| formula | symmetry | case | expt. | functional | remark | result |
|---|---|---|---|---|---|---|
| Ge₂SiSn | #156 | - | - | optB88-vdW | doubtful: it includes the strain energy of another functional's geometry | ΔHf 0.1 eV atom⁻¹ |
| indium gallium antimonide In₂GaSb₃ | #44 | (010) surface plane, 20.3 Å slab | - | DFT (LDA) | - | E_vac − E_CBM 4.6 eV |
| lead tin oxide PbSnO₂ | #11 | sheet, 1 layer thick | - | HSE06@PBE | - | computed direct band gap 3.540 eV |
| AsO₆PbSb | #149 | (112̄0) surface plane, 5.2 Å slab | - | DFT-r2SCAN | doubtful: it includes the strain energy of another functional's geometry | surface energy 0.7 J/m2 |
| β-N₄Sn₃ | - | germanium substitutional on nitrogen (Ge_N) (site 2 of 2), substituted fraction x = 1/16 | - | revPBE+D3(BJ) | doubtful | M_tot per cell 0.333 Bohr magnetons; highest spin moment of any atom 0.053 Bohr magnetons |
| GeSSb₂Te₃ | #160 | sheet, 1 layer thick | - | rev-vdW-DF2 | - | cleavage energy 0.4 J/m2 |
| pyrite O₂Ti | - | - | O2Ti (anatase, I41/amd): band gap 3.29 eV (powder, 300 K, UV-VIS-NIR reflection spectroscopy) | DFT-PBEsol | - | computed band gap 1.4 eV |
| AsGaInSb | #156 | (112̄0) surface plane, 8.7 Å slab | - | DFT-PBE | - | E_vac − E_CBM 4.0 eV |
| In3P2Sb | P3m1 | Se substituting for Sb, 1 in 4 | - | DFT-PBE | - | lattice constant a 4.364 Å; lattice constant c 10.73 Å; mean dopant–neighbour distance over the 4 closest atoms 2.789 Å; relative variation of the volume per atom -0.439 % |
| hafnium zirconium nitride Hf₂Zr₂N₃ | #160 | neutral nitrogen-site vacancy (V_N) (site 3 of 3), 28-atom supercell, referenced to the pure elements | - | DFT-r2SCAN | doubtful: it includes the strain energy of another functional's geometry | formation enthalpy 3.7 eV |
| Al₂As₄BGa | #6 | silicon substitutional on boron (Si_B), substituted fraction x = 1/4 | - | DFT-PBE | - | lattice constant a 6.421 Å; b lattice parameter 3.957 Å; lattice constant c 6.787 Å; mean dopant–neighbour distance over the 4 closest atoms 2.479 Å; relative variation of the volume per atom 2.667 % |
| alpha-cristobalite O₂Si | #92 | - | O2Si (quartz, P3121): band gap 9.0 eV (approximate) | DFT-HSE06 | - | computed largest Eg near the Fermi energy 7.398 eV; computed energy separation between the highest filled and lowest empty states 7.398 eV |
| 2H delafossite CuGaO₂ | - | neutral interstitial lithium (Liᵢ), 32-atom simulation cell | undoped CuGaO2 (phase not stated): optical gap 3.6 eV (direct absorption edge, at F and L points) | PBEsol+D3(BJ) | - | computed largest Eg near the Fermi energy 0.750 eV; computed energy separation between the highest filled and lowest empty states 0.000 eV |
| D019 Co₃Mo | #194 | (101̄0) surface plane, 8.8 Å slab | - | PET-OMat-S (machine-learned potential) | - | surface energy 2.8 J/m2 |
| TiSnSe4 | P2/m | As substituting for Se (next to 1 Sn and 2 Ti), 1 in 16 | - | PBE+D3(BJ) | - | energy of substitution 1.1 eV |
| tungsten molybdenum telluride WMoTe₄ | - | bismuth substitutional on molybdenum (Bi_Mo) in a sheet, substituted fraction x = 1/6 | - | DFT-r2SCAN | - | workfunction 4.7 eV |
| CoAl intermetallic | #166 | (112̄0) surface plane, 5.4 Å slab | - | DFT-PBEsol | - | magnetic moment 0.4 μ_B/atom |
| N₂SiZn | #160 | (112̄0) surface plane, 6.2 Å slab | - | DFT-PBE | - | E_vac − E_CBM 4.2 eV |
| L10 PdAu | P4/mmm | - | - | DFT-PBE | doubtful | density of states within about 0.4 eV of the Fermi energy 0.732 states/eV per atom |
| tantalum niobium nitride TaNbN | #157 | carbon substitutional on nitrogen (C_N) (site 1 of 2), substituted fraction x = 1/9 | - | DFT-r2SCAN | - | density of states within about 0.4 eV of the Fermi energy 0.341 states/eV per atom |
| Ga₂GeLi₂Si | #115 | neutral antisite gallium on the silicon sublattice (Ga_Si), 24-atom simulation cell | - | DFT-r2SCAN | - | average outward movement of the atoms coordinating the defect site 0.002 Å; max. displacement of host atoms 0.045 Å |
| ClFLi₂ | #123 | (110) surface plane, 7.2 Å slab | - | r2SCAN+D3(BJ) | doubtful: the cells may differ in a second way, such as a distortion that only some of them made, so their differences needn't come from the stated change | E_vac − E_CBM 0.8 eV |
| Ge₃N₈Si₃ | #174 | antimony substitutional on silicon (Sb_Si), substituted fraction x = 1/6 | - | revPBE+D3(BJ) | doubtful: it includes the strain energy of another functional's geometry | energy of substitution 6.8 eV |
| Bi2O2Se | I4/mmm | P substituting for Se, 1 in 5 | - | r2SCAN+D3(BJ) | - | highest spin moment of any atom 0.480 Bohr magnetons |